Computed values

formula	symmetry	system	theory	remark	incompressibility [GPa]	experiment
Co$_4$In$_3$Sn$_2$Sb	No. 156	-	PET-OMat-S (machine-learned potential)	-	84	-
BaCu$_3$Si	No. 129	-	DFT-r2SCAN	-	71	-
Co3PdNi4	Cm	-	EAM (force field)	-	172	-
Cu₂MoTaTi₂	P4mm, No. 99	-	DFT-PBEsol	-	174	-
Y$_2$FeC$_2$	No. 12	-	PET-OMat-S (machine-learned potential)	-	104	-
CoAu$_2$In	No. 47	-	DFT-PBEsol	-	147	-
LiVPtZn	No. 216	-	DFT-HSE06	doubtful: a missing or small moment may come from starting with too little spin, or none	156	-
Y3Cu3AlIn2	Ama2	-	MACE-MPA-0 (machine-learned potential)	-	77	-
MgCdSe$_2$	No. 123	-	HISS	-	71	-
Fe$_6$GaTl	No. 123	-	PET-OMat-S (machine-learned potential)	-	121	-
V$_2$Al	No. 69	-	DFT-PBEsol	-	165	-
NbN	Fm-3m	on the lattice of HfN	DFT-HSE06	-	222	unstrained NbN (Fm-3m): bulk modulus 292 GPa (single crystal, from measured single-crystal elastic constants)
ZrPdCuIn	No. 216	-	DFT-PBEsol	-	145	-
YbRuS3	Pnma	-	SevenNet-0 (machine-learned potential)	doubtful: it relaxed to a cell whose proportions differ from the given one's by over 8%	106	-
HgZn$_6$S$_7$	No. 160	-	PET-OMat-S+D3(BJ) (machine-learned potential)	-	72	-
bcc Y	Im-3m	at 2 GPa	DFT-HSE06	-	44	Y (P63/mmc) at ambient pressure: bulk modulus 41.2 GPa (298 K)
TaF$_3$Cl	No. 221	-	DFT (LDA)	-	174	-
AgCuIn$_2$S$_4$	No. 121	-	PET-MAD-S 1.6 (machine-learned potential)	-	63	-
CsRbH$_2$	No. 123	-	PBEsol+D3(BJ)	-	18	-
orthorhombic palladium monogermanide	-	-	optB88-vdW	-	110	-
Si$_3$CS$_8$	No. 5	-	DFT-r2SCAN	-	27	-
titanium(III) oxide (Ti$_2$O$_3$)	No. 206	-	DFT-r2SCAN	-	203	Ti2O3 (R-3c): bulk modulus 207.6 GPa (adiabatic)
ScInGaAlSe$_6$	No. 146	-	DFT-PBEsol	-	40	-
Ag$_2$HgSiSe$_4$	No. 31	-	SevenNet-0 (machine-learned potential)	-	43	-
Ru$_8$Ag	No. 139	-	MACE-MPA-0 (machine-learned potential)	-	236	-
Sc2Se2Te	R3m	-	optPBE-vdW	-	29	-
ZrSnS$_4$	No. 12	-	r2SCAN+D3(BJ)	-	35	-
Mn$_2$C	No. 194	on the lattice of Mn2N	DFT-r2SCAN	-	359	-
Mg$_3$Cd$_2$ZnSe$_6$	No. 156	-	SG4	-	51	-
ZrNbAg12Sb2	I4/mmm	on the lattice of ZrNbPd12Sb2	PET-OMat-S (machine-learned potential)	-	198	-
RhPdIn$_2$	No. 123	started as P4/mmm (form 2)	PET-OMat-S (machine-learned potential)	-	126	-
Zr$_3$MoC$_4$	No. 139	-	DFT-PBEsol	-	263	-